| formula | symmetry | case | functional | remark | cell volume per atom [A^3/atom] | measured |
|---|---|---|---|---|---|---|
| tetragonal ZnBeSi2As4 | I-4, tetragonal | - | PBEsol | - | 20.0 | - |
| Na2AcYTe2S2 | P2/m | - | r²SCAN | - | 30.7 | - |
| hexagonal InCu | P63/mmc, hexagonal | - | PBEsol | - | 18.3 | - |
| tetragonal ZrIn2Al | I-4m2, tetragonal | - | SevenNet-0 (machine-learned potential) | - | 20.9 | - |
| RbLiZnO2 | P3m1 | - | LAK | - | 13.8 | - |
| monoclinic OsSbS | P21/c, monoclinic | - | PBEsol | - | 18.3 | - |
| orthorhombic ordered GaP0.2As0.6Sb0.2 | Imm2, orthorhombic | - | r²SCAN | - | 23.4 | - |
| rhombohedral YGaH6 | R-3m, rhombohedral | ε_biax = +1% in the (0001) plane | rVV10 | - | 8.9 | - |
| Al3GaO6 | Pc | -1% uniaxial strain along [010] | PET-OMat-S (machine-learned potential) | - | 8.8 | - |
| cubic Sc5AuS8 | F-43m, cubic | - | LDA | - | 20.7 | - |
| hexagonal ordered Mg0.5Zn0.5O | P63mc, hexagonal | 6 GPa | rigid-ion Morse (force field) | - | 11.4 | - |
| monoclinic SnPbSi2O8 | P2/m, monoclinic | - | BLYP | - | 11.0 | - |
| trigonal Ti6N2O | P-31m, trigonal | - | rMS-RPBEl | - | 12.4 | - |
| Co2SbAsS2 | P21 | +2% uniaxial strain along [001] | r2SCAN+rVV10 | - | 15.5 | - |
| HgZn3Se2Te2 | P3m1 | -1.5% uniaxial strain along [11-20] | BLYP | - | 30.1 | - |
| monoclinic Zn6S5Te | Cm, monoclinic | - | PBEsol | - | 20.5 | - |
| CuAu-ordered CuInSe2 | - | - | PBEsol | - | 24.1 | CuInSe2 (I-42d): volume = 24.29 Å³/atom (diffraction) |
| rhombohedral Pt3Cu2 | R-3m, rhombohedral | 16 GPa | mBEEF | - | 12.7 | - |
| rhombohedral Sr2AuAs | R-3m, rhombohedral | - | PET-MAD-S 1.6 (machine-learned potential) | - | 32.6 | - |
| rhombohedral ScAl2CNO | R-3m, rhombohedral | - | r2SCAN+rVV10 | - | 11.1 | - |
| double perovskite Ba2CdWO6 | - | - | HSE06 | - | 14.6 | - |
| monoclinic KLa2RuO6 | C2/m, monoclinic | - | HSEsol | not the ground state | 14.6 | - |
| Au3AgBi2 | I4/mmm | - | SevenNet-0 (machine-learned potential) | - | 25.2 | - |
| tetragonal Li2ZnGeTe4 | I-42m, tetragonal | - | r2SCAN+SOC | - | 29.6 | - |
| tetragonal TiCoAl | I4mm, tetragonal | - | MACE-MPA-0 (machine-learned potential) | - | 13.9 | - |
| rhombohedral Na4ZnSb2 | R-3m, rhombohedral | - | r²SCAN | - | 32.1 | - |
| monoclinic Cu2HgSnSe2STe | Cm, monoclinic | - | HISS | - | 25.0 | - |
| orthorhombic ordered In0.25Al0.75Sb | Pmm2, orthorhombic | - | PBEsol+D3 | - | 30.2 | - |
| ZrTaSi | P4/nmm | - | HSE06 | - | 18.0 | - |
| tetragonal KAuC2 | P4/mmm, tetragonal | - | HSE06 | - | 24.3 | - |
| trigonal ordered Na0.5Li0.5BeAs | P-3m1, trigonal | - | PBEsol | - | 16.8 | - |
| orthorhombic AlB2PAs2 | Imm2, orthorhombic | - | r²SCAN | - | 15.8 | - |